DFT results

At the G0W0 with spin-orbit coupling level, rhombohedral PbLiI₃ in R3̄, #148 shows a calculated band gap of 3.4 eV.
At the PET-MAD scaled to r2SCAN+rVV10, in a cluster expansion on structures that the potential relaxed and DFT didn't level, orthorhombic InAgSeS in I2₁2₁2₁, #24 (pair: Ag In) shows a disordering temperature by a learned potential's cluster expansion, scaled to DFT of 1910 K, a temperature of full disorder by a learned potential's cluster expansion, scaled to DFT of 1950 K, a share of antisites at 1000 K by a learned potential's cluster expansion, scaled to DFT of 0.0 % and an ordering energy by a learned potential's cluster expansion, scaled to DFT of 95 meV per atom.
According to HSE06 hybrid DFT, tetragonal ordered Mg₀.₂Hg₀.₄Cd₀.₄Se in I4̄m2, #119 has a calculated least direct gap of 0.97 eV and a calculated band gap with spin-orbit coupling of 0.86 eV.
According to B3LYP, rhombohedral ordered ZnIn₀.₈₇₅Ga₀.₁₂₅PS in R3m, #160 has a volume of 24 Å³/atom.
According to r2SCANh, monoclinic ordered Mg₀.₅Hg₀.₂₅Zn₀.₂₅Te₀.₀₆₂₅S₀.₉₃₇₅ in Cm, #8 has a calculated band gap of 2.3 eV.
According to HSE06 hybrid DFT, YIn(PO4)2 in I-4m2 has a calculated band gap of 5.3 eV.
At the r2SCAN meta-GGA level, rhombohedral Tl₂ZrB₂O₆ in R3̄m, #166 shows a calculated band gap of 3.8 eV.
According to G0W0 from r2SCAN, orthorhombic PbCa₂O₄ in Pbam, #55 has a calculated band gap by G0W0 of 3.16 eV. When PbCa2O4 (Pbam) is measured, the band gap is 2.94 eV (orthorhombic, powder).
At the r2SCAN+rVV10 level, a (101) slab of orthorhombic CuY₃Ge₂ in Pnma, #62 shows a surface energy of 1.3 J/m2.
According to r2SCAN+rVV10, D022 Al₃Nb has a net magnetic moment of 0.0 μB/atom.
At the r2SCAN meta-GGA level, Co3GaPb2 in P6/mmm shows a formation energy of 0.3 eV/atom.
According to r2SCAN meta-GGA, MnRh5 in Cmmm has a shear modulus of 132 GPa and a Young's modulus of 332 GPa.
According to r2SCAN meta-GGA, triclinic Nb₁₀Sr₂₂O₄₇ in P1, #1 has a density of 5.08 g/cm³, an energy above competing phases of 36 meV/atom and a cohesive energy of 6.14 eV/atom.
At the DFT (PBEsol) level, monoclinic GaFeMn₄ in C2/m, #12 shows a bulk modulus of 179 GPa.
According to r2SCAN meta-GGA, Cu23In6 in Fm-3m has a density of 8.95 g/cm³, an energy above competing phases of 37 meV/atom, a cohesive energy of 3.57 eV/atom and a states at Fermi level of 0.31 per eV per atom.
According to r2SCAN meta-GGA, cubic Sn₄Ni₄Ca₃ in I4̄3m, #217 has a density of 5.99 g/cm³, an energy above competing phases of 16 meV/atom, a cohesive energy of 3.90 eV/atom and a states at Fermi level of 0.61 per eV per atom.